DFT results

With HSE06@PBE, we obtain for CdZn3Se3Te [Cm, no. 8] (uniaxially strained by -3.6% along [010]) a calculated minimum direct energy gap of 0.971 eV. Calculations on Cd6S3SeTe2 [Pmm2, no. 25] with HSE06@PBE yield a calculated E_gap of 1.30 eV. Calculations on 3C-carborundum [F-43m, no. 216] ((001) in-plane biaxial strain of +2%) with DFT (PBE) yield a volume per atom of 10.8 Å³/atom. When unstrained SiC (F-43m) is measured, the volume is 10.35 Å³/atom (diffraction). With HSE06@PBE, we obtain for WSSe [P3m1, no. 156] a calculated minimum direct energy gap of 1.412 eV. Experimentally, WSSe (alloy, P63/mmc) has an optical gap of 1.77 eV (1 layer, micro-photoluminescence peak). Calculations on wurtzite zinc monoselenide ((0001) in-plane biaxial strain of -0.75%) with PBE+D3(BJ) yield a volume per atom of 22.4 Å³/atom. In the lab, unstrained ZnSe (P63mc) shows a volume of 22.39 Å³/atom (diffraction). Calculations on In3GaTeSe3 [P3m1, no. 156] (uniaxially strained by +1% along [11-20]) with PBE0 yield a calculated E_gap of 1.57 eV. With DFT (PBE), we obtain for Ir4SiPd [P-6m2] a volume per atom of 14.5 Å³/atom. Calculations on Al3B5N8 [Pmm2, no. 25] with r2SCAN meta-GGA (remark: doubtful: it includes the strain energy of another functional's geometry) yield a heat of formation of -1.02 eV/atom. Calculations on PbSrTi2O6 [P4mm, no. 99] with LAK (remark: doubtful: it includes the strain energy of another functional's geometry) yield a heat of formation of -3.07 eV/atom. With DFT (PBEsol), we obtain for ReO3-type tungstia ((001) in-plane biaxial strain of +1%) a volume per atom of 14.1 Å³/atom. When unstrained WO3 (P21/c) is measured, the volume is 13.24 Å³/atom (diffraction). With PBE+D3(BJ), we obtain for HfSiTe (hafnium silicon telluride) [P4/nmm, no. 129] (uniaxially strained by +3% along [110]) an average transverse strain of -1.951 %. With DFT-LDA, we obtain for NbN (niobium(III) nitride) [I41md, no. 109] a volume per atom of 10.7 Å³/atom. In the lab, NbN (Fm-3m) shows a volume of 10.57 Å³/atom (diffraction). Calculations on a sheet of TaWS4 (+4.5% biaxial strain in its plane) with r2SCAN meta-GGA yield a density of states N(E) averaged over approximately EF ± 0.2 eV of 0.311 states/eV per atom, a ΔE vs. the undeformed cell of 64.40 meV/atom and a mean normal membrane stress (tension positive) of 6.785 N/m. With DFT-LDA, we obtain for MnTiO4 [Cmmm, no. 65] ((100) in-plane biaxial strain of +2.4%) a first-shell O bond distance (max.) of 2.029 Å and a strain along the (100) plane normal of -0.937 %. Calculations on TiSiO4 (titanium orthosilicate) [P2, no. 3] with LAK (remark: doubtful: it includes the strain energy of another functional's geometry) yield a heat of formation of -3.14 eV/atom. Calculations on RbGeBr3 (rubidium germanium tribromide) [Pm-3m, no. 221] (in the unit cell of RbSnBr3) with DFT-LDA yield a bulk modulus B0 of 12 GPa. Calculations on a nanosheet of AgCrP2Se6 (+3.6% in-plane uniaxial strain perpendicular to the shortest lattice vector) with HSE06 hybrid DFT yield a largest on-site spin moment of 3.137 μB. With DFT (PBE), we obtain for BaPbZr2O6 [Pm, no. 6] an orientationally averaged effective hole mass (harmonic average) of 0.699 m_e. Calculations on Sr2GaTaO6 (strontium gallium tantalate) [I4/m, no. 87] ((001) in-plane biaxial strain of +0.5%) with DFT (PBE) yield a minimum optical phonon frequency ω_min at the Γ point (imaginary modes negative) of -44.22 cm-1, a ⟨ε∞⟩ of 4.526, a direction-averaged n(0) of 2.127 and a birefringence (ne − no) of 0.011. With DFT (PBEsol), we obtain for K3As (tripotassium arsenide) [Fm-3m, no. 225] ((110) in-plane biaxial strain of +2%) a ρ of 2.391 g/cm³, an avg. NN distance rNN of 3.473 Å, a minimum distance from K to its nearest neighbors of 3.466 Å, a first-shell K bond distance (max.) of 3.560 Å and a strain along the (110) plane normal of -0.967 %. Experiment gives unstrained K3As (hexagonal, P63/mmc) a density of 2.14 g/cm³ (calculated from crystal structure). Calculations on face-centered cubic metallic silver with DFT (PBEsol) yield a volume per atom of 16.7 Å³/atom. Experiment gives it a volume of 16.87 Å³/atom (diffraction). With DFT-LDA, we obtain for CrMn2GaN [P42/mmc, no. 131] a density of states N(E) averaged over approximately EF ± 0.4 eV of 1.041 states/eV per atom, a spin polarization P close to the Fermi level of 4.12 %, a largest on-site spin moment of 0.911 μB and a ΔE vs. Pmm2 order of 1.021 meV/atom. With DFT (PBE), we obtain for IrCoGeSi [P21, no. 4] ((001) in-plane biaxial strain of +3%) a first-shell Si bond distance (max.) of 3.114 Å and a strain along the (001) plane normal of -2.963 %. With LAK, we obtain for CaCu5-type LaNi5 [P6/mmm] a total magnetic moment per atom of 0.34 μB/atom.